crystal  case  expt.  functional  theoretical E$_{gap}$ [eV]
(11-20)-oriented thallium indium disulfide-II surface  7.7 Å thick  bulk TlInS2 (monoclinic layered, C2/c): band gap 2.23 eV (300 K, optical measurements)  LDA  0.8